DFT results

zinc-blende mercury selenide [F-43m] was studied in GGA-PBEsol, where its Poisson's ratio νH in the Hill approximation equals 0.373, its aggregate compressional wave velocity VP equals 2.969 km/s, its vt (polycrystal) equals 1.337 km/s and its Debye temperature derived from elastic moduli equals 146.1 K. Experimentally, HgSe (F-43m) has a Poisson's ratio of 0.361 (isotropic average of measured elastic constants) and a Debye temperature of 153 K (sphalerite, 0 K).

tetragonal Ti3Ag [I4/mmm] (at the lattice parameters of AgAl3) was studied in GGA-PBE, where its mean density of states in a window of roughly ±0.2 eV centred on EF equals 1.571 states/eV per atom and its avg. Fermi velocity vF equals 1.754 10⁵ m/s.

Within r²SCAN, tetragonal NbZr2CN2 [I4mm] is found to have a formation enthalpy of -1.42 eV per atom.

Within rigid-ion Morse (force field), cubic titanium orthosilicate [F-43m] is found to have a lowest ω_opt(Γ) (< 0 if imaginary) of 81.16 cm-1.